Calculated properties

When orthorhombic ordered Zr0.5Ti0.5O2 (Pmn21) (-1% (001) biaxial strain) is calculated with GGA-PBEsol, the longest O bond length in the first coordination shell is 2.128 Å and the perpendicular strain ε_⊥ along the (001) normal is 1.619 %.

When orthorhombic Nb2VW3 (Cmmm) is calculated with SevenNet-0 (machine-learned potential), the frequency of the lowest Γ-point optical mode (negative values denote imaginary frequencies) is 40.79 cm-1.

As measured, SnTe (Fm-3m) at ambient pressure has a volume of 31.45 Å³/atom (diffraction). We ran PW91 on rock-salt SnTe (Fm-3m) (at 1.5 GPa) and found that its atomic volume is 32 A^3/atom.

We ran HSE on trigonal Rb3As5O9 (P31m) (at the lattice parameters of Cs3As5O9) and found that its calculated band gap E_g is 4.2 eV.

When Pt3NiGe2Si2 (Pm) (+2.4% uniaxial strain along [010]) is calculated with GGA-PBE, the DOS near E_F (about ±0.2 eV) is 0.292 states/eV per atom and the σ (uniaxial, tension positive) is 3.094 GPa.

We ran GGA-PBEsol on orthorhombic Ti2CoNi3Si6 (Amm2) (uniaxially strained by +3% along [001]) and found that its longest Ni bond length in the first coordination shell is 2.471 Å and its ⟨ε_⊥⟩ is -1.020 %.

When rhombohedral Fe5Pd3Pt2 (R-3m) is calculated with GGA-PBE, the magnetization M is 1.7 μB/atom.

Experimentally, SiC (F-43m) has a bulk modulus of 225 GPa (cubic). When 3C-SiC (F-43m) is calculated with PET-OMAD-S (machine-learned potential), the bulk modulus B is 213 GPa.